Calculated properties

Experimentally, TeI (C2/m) has a band gap of 0.78 eV (β, single crystal, thermal gap from conductivity, electrical conductivity vs temperature). beta-tellurium monoiodide was studied in HSE06 hybrid DFT, where its computed E_gap equals 1.26 eV.
Within r2SCAN meta-GGA, Mg4CdZnN4 (P4/mmm) is found to have a computed E_gap of 1.67 eV.
In experiments on BiZn2VO6 (P-1), the band gap is 2.4 eV (powder, diffuse reflectance). BiZn2VO6 (P-1) was studied in r2SCAN meta-GGA, where its computed E_gap equals 3.02 eV.
(C2H4O)(Br2) (P-1) was studied in r2SCAN+D4, where its computed E_gap equals 2.59 eV.